Calculated properties

rock-salt LiH, substitutional gallium impurity at the lithium site, sublattice concentration 1/27
functional: PBE
lattice parameter a: 4.083 Å
average bond length at the dopant site (6 nearest neighbors): 2.250 Å
change in average atomic volume: 4.412 %

InGa₂SbBi₂ in P3m1, No. 156, neutral bismuth monovacancy (next to 3 Ga and 1 In), vs. pure elements, 24 atoms/cell
functional: LDA
remark: doubtful: it includes the strain energy of another functional's geometry
formation enthalpy: 2.49 eV

SrCaAsH in Pmmm, No. 47
functional: PBEsol
mean atomic volume: 23.5 Å³/atom

zinc-blende ScN, substitutional cadmium impurity at the scandium site, sublattice concentration 1/16
functional: r²SCAN
substitutional energy: 5.96 eV

Ge2SnSiO8 in Pm
functional: MACE-MPA-0+D3(BJ) (machine-learned potential)
B0: 223 GPa

Cu3Ge in P-6m2, Al substituting for Ge, 1 in 9
functional: PET-OMAD-S (machine-learned potential)
substitutional energy: -0.81 eV

Sc₂AlGaO₆ in R3, No. 146
functional: MACE-MPA-0 (machine-learned potential)
formation energy per atom: -3.07 eV/atom

W₃MoS₇Se in P3m1, No. 156, neutral sulfur monovacancy (site 7 of 7), supercell size: 48 atoms
functional: r²SCAN
calculated largest spacing between adjacent energy levels near the Fermi level: 0.251 eV
calculated gap between the highest occupied and lowest unoccupied levels: 0.251 eV

Na3Cl2Br in P-6m2, (11-20) surface, 8.0 Å film
functional: LAK
ionization potential: 6.99 eV

zinc-blende AlAs
functional: PBE
direction-averaged optical dielectric constant: 9.539
orientationally averaged refractive index in the long-wavelength limit: 3.088
linear birefringence (e-ray index minus o-ray index): 0.000
measured: electronic permittivity = 8.5, refractive index = 2.98 (at 870 nm)

monoclinic ZrO₂, (0 0 1) slab, 8.0 Å thick film
functional: HSE06@PBE
calculated energy band gap: 5.84 eV
measured: bulk ZrO2 (P21/c): band gap = 5.5 eV

CdIn₂O₄ in I4₁/amd, No. 141, substitutional fluorine impurity at the oxygen site, sublattice concentration 1/16
functional: PBE
remark: doubtful: it includes the strain energy of another functional's geometry
substitutional energy: -0.67 eV

Al₃B₂P₅ in Cm, No. 8, substitutional sulfur impurity at the phosphorus site (next to 1 Al and 3 B), sublattice concentration 1/15
functional: HSE06
remark: doubtful: the run may have ended in a false, metastable or unconverged electronic or spin state
calculated largest spacing between adjacent energy levels near the Fermi level: 1.181 eV
calculated gap between the highest occupied and lowest unoccupied levels: 0.000 eV
total magnetic moment per cell: 0.000 μ_B
highest spin moment of any atom: 0.000 μ_B

TiMo, slab cut parallel to the (010) plane, ≈9-Å-thick layer, film plane {110} in the underlying cubic frame
functional: r²SCAN
work function: 4.72 eV

L12 Ni₃Fe in Pm3̄m, No. 221, (1 1 1) slab, 4.1 Å thick film
functional: PBE
surface formation energy: 2.02 J/m²

Hf₂N₂S in P6₃/mmc, No. 194
functional: PBE
low-frequency dielectric constant: 21.2

AlIn₂GaAsP₃ in Cm, No. 8
functional: PBEsol
mixing energy relative to AlIn₂GaAs₄ and AlIn₂GaP₄ in the P4̄2m structure: 4.958 meV per atom

rhombohedral Al4C3 in R-3m, neutral Al-on-C antisite (6-fold site), under -1.5% of biaxial strain in the (0001) plane, 28-atom cell, C-rich
functional: BLYP
remark: doubtful: it includes the strain energy of another functional's geometry
formation enthalpy: 6.74 eV

tetragonal HfH₂, substitutional tin impurity at the hafnium site, sublattice concentration 1/16
functional: r²SCAN
lattice parameter a: 3.464 Å
c-axis lattice parameter: 4.398 Å
average bond length at the dopant site (8 nearest neighbors): 2.390 Å
change in average atomic volume: 2.757 %

Hf₂NiCu in Amm2, No. 38, (0 1 0) slab, 8.1 Å thick film
functional: PBEsol
calculated energy band gap: 0.00 eV

zinc-blende SnC, substitutional bismuth impurity at the tin site, sublattice concentration 1/16
functional: PBE+D3(BJ)
total magnetic moment per cell: 0.914 μ_B
highest spin moment of any atom: 0.088 μ_B

TiNbCo₄ in F4̄3m, No. 216, substitutional tantalum impurity at the niobium site, sublattice concentration 1/4
functional: MS2
remark: doubtful
total magnetic moment per cell: 17.14 μ_B
highest spin moment of any atom: 1.040 μ_B

TiCuAl₄ in Cmmm, No. 65, neutral titanium-on-aluminum antisite defect (site 5 of 5), supercell size: 24 atoms
functional: PBEsol
DOS within ~0.4 eV of EF: 0.514 states/eV per atom

In₂GaS₃, ultrathin sheet
functional: PBEsol
remark: doubtful
ionization potential: 6.22 eV

HgCdSeTe in R3m, No. 160, (112̄0) slab, 4.6 Å thick film
functional: PBE
surface formation energy: 0.12 J/m²

rock-salt ZrC in Fm-3m
functional: rVV10
DOS within ~0.4 eV of EF: 0.157 states/eV per atom

GaAlP₂ in R3m, No. 160, (112̄0) slab, 3.9 Å thick film
functional: HSE06@PBE
electron affinity: 3.53 eV

NbMoS₂Se₂ in P3m1, No. 156, substitutional antimony impurity at the selenium site (next to 3 Mo), sublattice concentration 1/8
functional: PBE+D3(BJ)
substitutional energy: 1.66 eV

NaBiTi2O6 in R3, neutral Na-on-Ti antisite (6-fold site), 30-atom cell
functional: LDA
calculated largest spacing between adjacent energy levels near the Fermi level: 1.121 eV
calculated gap between the highest occupied and lowest unoccupied levels: 0.000 eV
measured: undoped Na0.5Bi0.5TiO3 (alloy, R3c): optical gap = 3.03 eV (ceramic, direct-gap Tauc plot, UV-visible Tauc plot)

TiSeTe in R3m, No. 160, ultrathin sheet, N = 3 layers
functional: PBE+D3(BJ)
energy of cleavage: 0.51 J/m²

WMo₃N₄ in P3̄m1, No. 164, neutral molybdenum-on-tungsten antisite defect, supercell size: 32 atoms
functional: LDA
DOS within ~0.4 eV of EF: 0.421 states/eV per atom

CsCl-type CsI in Pm3̄m, No. 221, (1 1 0) slab, 16.5 Å thick film
functional: PBE
electron affinity: 1.60 eV
measured: CsI (Pm-3m): electron affinity = 0.1 eV